According to DFT (r2SCAN), the (100) surface of TaWO4 in Pmn21 (6.9 Å film) has an electron work function of 3.58 eV.
According to DFT (r2SCAN), the (100) surface of RuCoNiAl intermetallic in #119 (3.6 Å thick film) (remark: doubtful) has an electron work function of 4.50 eV.
At the DFT (PBEsol) level, the CNNb₂ (100) surface in #44 (4.5 Å thick film) shows an electron work function of 4.01 eV.
According to DFT (r2SCAN), the (001) surface of HfTa4C5 in I4/m (6.7 Å film) has an electron work function of 3.21 eV.
At the hybrid DFT (HSE06) level, the (110) surface of NbRuCu intermetallic in #107 (6.8 Å thick film) shows an electron work function of 4.64 eV.
At the hybrid DFT (HSE06) level, the (100) surface of TiRhPtZn intermetallic in #119 (4.0 Å thick film) (remark: doubtful) shows an electron work function of 4.64 eV.
According to hybrid DFT (HSE06), the B₂CRh₂Y (100) surface in #139 (3.7 Å thick film) (remark: doubtful) has an electron work function of 4.09 eV.
At the DFT-LDA level, the (100) surface of ZrTiSn intermetallic in #139 (7.9 Å thick film) shows an electron work function of 3.73 eV.
According to DFT (r2SCAN), the (100) surface of LaIr2In2 in I4/mmm (4.3 Å film) has an electron work function of 3.81 eV.
According to DFT (r2SCAN), the (100) surface of V₇Pt intermetallic in #139 (4.2 Å thick film) has an electron work function of 4.63 eV.
At the DFT (r2SCAN) level, the (100) surface of Pd7GaAs2 in I4/mmm (3.9 Å film) shows an electron work function of 4.75 eV.
According to DFT-LDA, the rutile molybdenum(IV) oxide (101) surface (5.2 Å thick film) has an electron work function of 4.81 eV. In experiments on MoO2 (monoclinic distorted rutile, P21/c), the work function is 5.15 eV (VLEED).
According to DFT (PBEsol), the (101) surface of hafnium tin germanide Hf₄SnGe in #124 (6.3 Å thick film) has an electron work function of 3.65 eV.
According to DFT (r2SCAN), the (010) surface of titanium selenide Ti₃Se in #63 (14.1 Å thick film) has an electron work function of 3.81 eV.
At the DFT (PBEsol) level, the (110) surface of Ti4WCo3 in P4/mmm (4.3 Å film) shows an electron work function of 4.09 eV.
According to DFT (PBEsol), the (100) surface of BaPd2GeAs in I4/mmm (8.8 Å film) has an electron work function of 3.71 eV.